DFT results

| Crystal | Symmetry | Case | lab value | Method | Remark | Result |
|---|---|---|---|---|---|---|
| InVO2 | R-3m | - | - | HSE03 | - | volume per atom 13.0 Å3/atom |
| rhombohedral cadmium metastannate | R-3c | - | CdSnO3 (phase not stated): bulk modulus = 185 GPa | GGA-PBEsol | - | bulk elastic modulus 171 GPa |
| rhombohedral CsKNb2O6 | R3m | - | - | GGA-PBEsol | - | lowest q = 0 optical phonon frequency ν_opt (minus sign if imaginary) 139.9 cm^-1; average ε_∞ 5.234; zero-frequency electronic refractive index (directional average) 2.288; birefringence Δn (n_e − n_o) -0.148 |
| tetragonal Ti5MoCo4 | P4/mmm | +0.75% biaxial strain in the (110) plane | - | MACE-MPA-0 (machine-learned potential) | - | lowest q = 0 optical phonon frequency ν_opt (minus sign if imaginary) 54.46 cm^-1 |
| Zn2Hg2SeS3 | P1 | - | - | r²SCAN | - | volume per atom 23.1 Å3/atom |
| rhombohedral Mg2Co3Ga | R-3m | - | - | PBEsol+DMFT | - | calculated E_g 0.00 eV |
| LuCuSnS3 | P21/m | - | - | r²SCAN | - | hole effective mass m_h* harmonically averaged over directions 0.729 mₑ |
| Sc4C2SbTe | P-6m2 | - | - | r²SCAN | - | volume per atom 18.1 Å3/atom |
| BCl3 | P63/m | at 1 GPa | - | vdW-DF3-opt2 | - | calculated E_g 4.18 eV |
| rhombohedral Cu2MoBr6 | R-3 | - | - | HSEsol | - | net spin moment 0.22 Bohr magnetons per atom |
| rhombohedral dibismuth tritelluride | R-3c | - | Bi2Te3 (R-3m): volume = 33.95 Å³/atom (diffraction) | optPBE-vdW | - | volume per atom 39.6 Å3/atom |
| rhombohedral Rb2Na2HgAs2 | R-3m | on the lattice of K2Na2HgAs2 | - | GW (G₀W₀@HSE06) | - | calculated E_g 1.90 eV |
| orthorhombic PbHg4Te5 | Imm2 | - | - | LDA | doubtful: it includes the strain energy of another functional's geometry | formation energy from the elements -0.10 eV per atom |
| cubic ZrTiMoPd | F-43m | - | - | GGA-PBEsol | - | volume per atom 16.4 Å3/atom |
| tetragonal AgIn2 | P4/mmm | - | - | r²SCAN | - | ρ 8.147 g/cm^3; avg. NN distance r_NN 2.903 Å; a-axis length 3.220 Å; c 6.636 Å; mean bond length between the Ag site and its 12 nearest neighbours 3.041 Å |
| CaLa2YRu | P4/mmm | on the lattice of SrLa2YRu | - | r²SCAN | - | ρλ along the c-axis 21.19 10⁻¹⁶ Ω m² |